Simulation summary

Fe5Co3 in Im-3m was studied in r2SCAN, where its average volume per atom equals 11 Å3/atom.

When SnSb2Te4 (R-3m) is measured, the volume is 31.94 Å³/atom (diffraction). SnSb2Te4 in No. 166 (without spin polarization) was studied in r2SCAN+rVV10, where its average volume per atom equals 33 Å3/atom.

Sr2Au3Hg in Cm was studied in r2SCAN+rVV10, where its average volume per atom equals 25 Å3/atom.

Within r2SCAN, La2WN3 in Immm is found to have an average volume per atom of 16 Å3/atom.

Experiment gives ZrN (Fm-3m) a volume of 11.99 Å³/atom (diffraction). cubic ZrN was studied in r2SCANh, where its average volume per atom equals 12 Å3/atom.

Bi2Si2O7 in C2/m was studied in r2SCANh, where its average volume per atom equals 14 Å3/atom.

Sc2TeSe2 in Immm was studied in r2SCAN+rVV10, where its average volume per atom equals 27 Å3/atom.

Within r2SCAN+rVV10, ZnSnSbP in No. 9 is found to have an average volume per atom of 26 Å3/atom.

Within r2SCAN, MgPd5Se in No. 123 is found to have an average volume per atom of 16 Å3/atom.

LaV3O9 in No. 11 was studied in HSE06, where its average volume per atom equals 13 Å3/atom.

Within r2SCAN, KLaSiO4 in Pnma is found to have an average volume per atom of 16 Å3/atom.

Ag2MgBr4 in No. 121 was studied in r2SCAN+rVV10, where its average volume per atom equals 30 Å3/atom.

Within r2SCAN, Ca12OsV7O32 in No. 1 is found to have an average volume per atom of 13 Å3/atom.

Sr2Ru3O8 in No. 12 was studied in r2SCAN, where its average volume per atom equals 14 Å3/atom.

Within r2SCAN, Co3Pd4 in No. 12 is found to have an average volume per atom of 14 Å3/atom.

When Cr2TeO6 (P42/mnm) is measured, the volume is 10.35 Å³/atom (diffraction). Within r2SCAN+rVV10, Cr2TeO6 in P42/mnm is found to have an average volume per atom of 10 Å3/atom.

Within r2SCAN0, LuHf7O16 in No. 225 is found to have an average volume per atom of 11 Å3/atom.

Within r2SCAN, LiHg3 in No. 194 is found to have an average volume per atom of 21 Å3/atom.

Ta5Mo2 in I4/mmm was studied in r2SCAN, where its average volume per atom equals 17 Å3/atom.

Within r2SCAN, SnGeS2 in No. 26 is found to have an average volume per atom of 24 Å3/atom.

Measurements on Ba2ZnWO6 (Fm-3m) find a volume of 13.37 Å³/atom (diffraction). Within r2SCAN, cubic double perovskite Ba2ZnWO6 is found to have an average volume per atom of 13 Å3/atom.

PtVO4 in No. 65 was studied in r2SCAN+U, where its average volume per atom equals 10 Å3/atom.

Within r2SCAN, Co47Ga16Sn in Fmm2 is found to have an average volume per atom of 12 Å3/atom.

SrAc5Se8 in No. 82 was studied in r2SCAN+rVV10, where its average volume per atom equals 29 Å3/atom.